compound & symmetry & case & functional & calculated E$_{gap}$ [eV] & lab value \\
\hline
4H-PbI2 & P63mc & sheet, 2 layers & r2SCAN+rVV10 & 2.8 & PbI2 (P63mc): optical gap 2.58 eV (nanostructure, 3 layers, 3 nm, 4 K, exciton photoluminescence peak wavelength) \\